Crystal & Space group & System & measured & Functional & Remark & Highest phonon wavenumber at q = 0 (without LO–TO splitting) [1/cm] \\
\hline
tetragonal Cu2S & - & -0.5% axial strain in the [110] direction & - & DFT (r2SCAN) & without LO-TO splitting & 325 \\
In2AsP & #115 & +2.4% biaxial strain parallel to (001), zero out-of-plane strain & - & GFN1-xTB (tight binding) & without LO-TO splitting & 300 \\
Ge3Si & #164 & +1.6% axial strain in the [0001] direction & - & Tersoff (force field) & without LO-TO splitting & 425 \\
AuPS4 & I-4 & - & - & DFT (PBE) & without LO-TO splitting & 506 \\
CdHgZnTe3 & P3m1 & -1.2% biaxial strain in the (0001) plane & - & PET-MAD-S 1.6 (machine-learned potential) & without LO-TO splitting & 183 \\
Ti4TeO3 & #187 & - & - & SevenNet-0 (machine-learned potential) & without LO-TO splitting & 354 \\
Si3Sb4 & #173 & - & - & SevenNet-0 (machine-learned potential) & without LO-TO splitting & 347 \\
hexagonal NiSe & #194 & at p = 2.5 GPa & - & DFT (PBEsol) & without LO-TO splitting & 243 \\
HfSiO4 & Cmmm & - & HfSiO4 (I41/amd): highest zone-centre phonon 1018 cm⁻¹ (Raman spectroscopy) & DFT (PBEsol) & without LO-TO splitting & 853 \\
L10 NiFe & P4/mmm & -1.5% biaxial strain in the (100) plane & - & EAM (force field) & without LO-TO splitting & 313 \\
diamond cubic Si & Fd-3m & - & highest zone-centre phonon 520 cm⁻¹ (Raman scattering) & DFT (PBE) & without LO-TO splitting & 502 \\
lead zirconium oxide (PbZrO3) & #38 & - & - & DFT (PBEsol) & without LO-TO splitting & 555 \\